Computed values

Formula  Space group  Method  V/N [Å3/atom]  measured
pyrite-type GeN2  -  SevenNet-l3i5+D3(BJ) (machine-learned potential)  9  -
RbYS2  P-3m1  DFT-r2SCAN  28  RbYS2 (R-3m): volume 26.95 Å³/atom (302 K, diffraction)